Computed values

PBEsol+DMFT run on Hf2MoC2N [Imm2] finished: largest screened d-shell local moment in the paramagnetic phase = 0.173 Bohr magnetons, maximum instantaneous local moment of a d shell = 1.758 Bohr magnetons, ratio of the quasiparticle effective mass to the band mass = 1.099
HSE06 run on CuZnInSe3 [Cm], with the lattice vectors of CuZnGaSe3 finished: calculated minimum vertical band gap = 0.647 eV
PBEsol run on IrCo5Ag2 [Amm2], +1% uniaxial strain along [001] finished: total magnetic moment per atom = 1.2 μB/atom
DD-r2SCANH run on Lu3NbO7 [Pnma], with the lattice vectors of La3NbO7 finished: calculated band gap = 5.1 eV; vs experimental value: unstrained Lu3NbO7 (alloy, Fm-3m): band gap = 3.8 eV (absorption edge in optical transmission)
HSE06 run on HfCr3C2N2 [C2/m] finished: formation energy from the elements = 0.1 eV atom⁻¹
HISS run on C12H8AgN5O3 [C2], at 2 GPa (remark: doubtful) finished: hole effective mass (harmonic mean over directions) = 4.362 m₀
r2SCAN run on LaBiSc2O6 [Pmn21], with the lattice vectors of LaBiIn2O6 finished: average nearest-neighbour interatomic distance = 2.178 Å, mean distance d_avg of the 6 nearest atoms from the Sc site = 2.163 Å
r2SCAN run on AgYPo2 [Fd-3m] finished: electron effective mass m* = 0.19 m₀